r²SCAN+rVV10 run on TlAgTe (space group Pnma, No. 62) finished: V/N = 27.7 Å3/atom; vs expt.: volume 27.44 Å³/atom (diffraction)